Crystal & Space group & Case & Theory & Result & experimental value \\
\hline
Rb2SeCl4IBr & I4mm & - & r²SCAN+D3(BJ)-ATM & calculated smallest direct gap 2.290 eV & - \\
monoclinic Pb2HgSn3Se6 & No. 12 & -1% uniaxial strain along [010] & ωB97X & calculated smallest direct gap 4.909 eV & - \\
rhombohedral SrBi2O4 & No. 166 & +4.5% uniaxial strain along [11-20], other dimensions held & HSE06+D3(BJ) & calculated smallest direct gap 3.560 eV; elastic strain energy 14.24 meV atom⁻¹; applied uniaxial stress (σ > 0 for tension) 5.202 GPa & - \\
cubic MgTe & No. 216 & +1.2% uniaxial strain along [110] & GLLB-SC & calculated smallest direct gap 4.425 eV & unstrained MgTe (F-43m): band gap 3.6 eV \\
trigonal Ga4P3As & No. 156 & +1% biaxial strain in the (11-20) plane, other dimensions held & HISS & calculated smallest direct gap 2.105 eV & - \\
Cs2AuCl & Cmcm & - & HSE06 hybrid DFT & calculated smallest direct gap 0.944 eV & - \\
HfZrO4 & I41/a & - & HSE06 hybrid DFT & calculated smallest direct gap 6.030 eV & - \\
orthorhombic ScAlTa2O8 & No. 65 & - & GW (G0W0 from PBE) & calculated smallest direct gap 3.981 eV & - \\